DFT results

LiYS₂ [P-3m1, no. 164]
functional: sX-LDA
volume per atom: 19.6 Å³ per atom

hexagonal LiO, -1% biaxial strain in the (11-20) plane
functional: BEEF-vdW
volume per atom: 8.2 Å³ per atom
experiment: unstrained LiO (P63/mmc): volume 8.47 Å³/atom (diffraction)

In6GaP3As4 [R3m]
functional: HSE
volume per atom: 26.5 Å³ per atom

BaAl₂Te₄ [I422, no. 97]
functional: GGA-PBEsol
volume per atom: 33.9 Å³ per atom
experiment: BaAl2Te4 (P4/nbm): volume 34.77 Å³/atom (diffraction)

Ga3As2Sb [P3m1]
functional: SCAN+rVV10
volume per atom: 24.6 Å³ per atom

BaSrBiVO6 [R3]
functional: r²SCAN
volume per atom: 14.9 Å³ per atom

Zn₄S₃Te [R3m, no. 160]
functional: LDA+U
volume per atom: 19.8 Å³ per atom

CeIrPt [Imma, no. 74]
functional: HSE
volume per atom: 18.2 Å³ per atom

Zn₂SnGeO₆ [R3, no. 146]
functional: SevenNet-0+D3(BJ) (machine-learned potential)
volume per atom: 10.9 Å³ per atom

BaSrCdAs₂ [Cmc2₁, no. 36]
functional: GGA-PBEsol
volume per atom: 29.4 Å³ per atom

Mn₇S₃Te₄ [Imm2, no. 44]
functional: MACE-MPA-0 (machine-learned potential)
remark: not the ground state
volume per atom: 28.2 Å³ per atom

Sb₃AlPAs₃ [R3m, no. 160]
functional: PET-OMAD-S (machine-learned potential)
remark: doubtful: it relaxed to a cell whose proportions differ from the given one's by over 8%
volume per atom: 30.7 Å³ per atom

Rb₂ZnSnTe₄ [I-42m, no. 121]
functional: OFR2
volume per atom: 34.2 Å³ per atom

Pd₄Sn [Cmmm, no. 65]
functional: PET-OMat-S (machine-learned potential)
volume per atom: 17.9 Å³ per atom

Al2GeSe [I-42d], +2% biaxial strain in the (001) plane
functional: LDA
volume per atom: 23.6 Å³ per atom

BaPb₂O₃ [C2/c, no. 15]
functional: AM05
volume per atom: 21.8 Å³ per atom

Ba₂Rh₂Si₃Ge₃ [C2, no. 5]
functional: BEEF-vdW
volume per atom: 20.8 Å³ per atom

HgBe₇S₅Se₃ [P3m1, no. 156]
functional: GGA-PBEsol
volume per atom: 16.3 Å³ per atom

BaPb₃Te₄ [Cmmm, no. 65]
functional: r²SCAN
volume per atom: 37.2 Å³ per atom

Rh₆ZnAgGa₄ [I4/mmm, no. 139]
functional: r²SCAN+SOC
volume per atom: 13.8 Å³ per atom

ZrGeO4 [I41/a]
functional: MS-PBEl
volume per atom: 10.6 Å³ per atom
experiment: volume 10.41 Å³/atom (diffraction)

AlGa₃S₆ [P1, no. 1]
functional: GGA-PBEsol
volume per atom: 21.3 Å³ per atom

γ''-NbNi3 [I4/mmm]
functional: MS-PBEl
volume per atom: 12.0 Å³ per atom
experiment: volume 12.14 Å³/atom (diffraction)

Ti₂TaRh [P4/mmm, no. 123]
functional: MS1
volume per atom: 15.9 Å³ per atom

InSn [P4/mmm, no. 123], +2% uniaxial strain along [100]
functional: GGA-PBEsol
remark: doubtful: the k-mesh, or the interpolation on it, may be too coarse
volume per atom: 26.3 Å³ per atom

Ba₂CdB₂O₆ [C2/m, no. 12]
functional: PET-OMat-S (machine-learned potential)
volume per atom: 14.3 Å³ per atom

KCa₂InI₆ [R3, no. 146]
functional: PET-MAD-S 1.6 (machine-learned potential)
volume per atom: 43.7 Å³ per atom

Hg₃ZnSeTe₃ [Pmm2, no. 25], +2.4% biaxial strain in the (001) plane
functional: GAM
volume per atom: 36.3 Å³ per atom

L12 CrPd₃ [Pm-3m, no. 221], -0.5% uniaxial strain along [001]
functional: MS0
volume per atom: 14.4 Å³ per atom

stannite Cu₂ZnSiTe₄
functional: PET-OMat-S (machine-learned potential)
volume per atom: 27.3 Å³ per atom

Fe₅Ge [P-3m1, no. 164]
functional: PET-OMat-S (machine-learned potential)
volume per atom: 11.7 Å³ per atom

NaCd₂GaS₄ [I-42m, no. 121]
functional: PET-MAD-S 1.6 (machine-learned potential)
volume per atom: 24.2 Å³ per atom